Compound & Symmetry & Case & Method & Remark & Result & observed \\
\hline
Y2CS & R-3m & - & GGA-PBEsol & - & formation energy -1.38 eV atom⁻¹ & - \\
tetragonal Pb$_{3}$O$_{4}$ (trilead tetraoxide) & P4$_{2}$/mbc, #135 & ε$_{biax}$ = -2% in the (100) plane & r²SCAN & - & mean atomic volume 18.6 A^3/atom & unstrained Pb3O4 (P42/mbc): volume 18.20 Å³/atom (293 K, diffraction) \\
cubic HfMnCoSn & F$\bar{4}$3m, #216 & - & r²SCAN & - & Voigt–Reuss–Hill shear modulus 113.8 GPa; Young's modulus (Voigt–Reuss–Hill average) 283.5 GPa; elastic stiffness coefficient c$_{11}$ 336.1 GPa; elastic stiffness coefficient c$_{12}$ 110.5 GPa; elastic stiffness coefficient c$_{44}$ 114.5 GPa & - \\
trigonal CrRuGa & P3m1, #156 & - & LDA & doubtful & computed VBM–CBM gap 0.00 eV & - \\
orthorhombic CaPtO$_{3}$ & Cmcm, #63 & sheared by +1.5% between the [100] and [010] axes & GGA-PBEsol & - & ΔE vs. the undeformed cell 0.688 meV atom⁻¹; τ$_{shear}$ 1.291 GPa & - \\
triclinic C$_{38}$H$_{40}$Cl$_{6}$N$_{6}$O$_{2}$S$_{2}$ & P$\bar{1}$, #2 & - & r²SCAN+D3(BJ) & doubtful: the cell isn't fully relaxed & hole eff. mass (directional harmonic avg.) 0.984 m₀ & - \\
Cd2Mg2SSe3 & P3m1 & - & GGA-PBEsol & doubtful & ⟨ε$_{∞}$⟩ 5.731; static refractive index n(0) averaged over directions 2.394 & - \\
PbBi2O6 & P-31m & at 7.5 GPa & GGA-PBEsol & - & mean atomic volume 14.6 A^3/atom & - \\
orthorhombic Pt$_{5}$Zn$_{3}$ & Cmmm, #65 & [001] axis strained uniaxially by -1% & MACE-MPA-0 (machine-learned potential) & - & ΔE vs. the undeformed cell 0.597 meV atom⁻¹; σ$_{uniaxial}$ (tensile > 0) -1.269 GPa & - \\
monoclinic Ni$_{3}$Cu$_{7}$ & C2/m, #12 & ε$_{biax}$ = +2% in the (010) plane & PET-OMat-S (machine-learned potential) & - & ΔE vs. the undeformed cell 3.656 meV atom⁻¹; average in-plane normal stress (+ tensile, − compressive) 2.416 GPa & - \\
cubic TiNi$_{2}$Al & Fm$\bar{3}$m, #225 & ε$_{biax}$ = +1.6% in the (001) plane & MACE-MPA-0 (machine-learned potential) & - & ΔE vs. the undeformed cell 2.646 meV atom⁻¹; average in-plane normal stress (+ tensile, − compressive) 2.160 GPa & - \\
monoclinic TlSeO$_{2}$F & P2$_{1}$/m, #11 & - & GGA-PBEsol & - & mean atomic volume 19.1 A^3/atom & - \\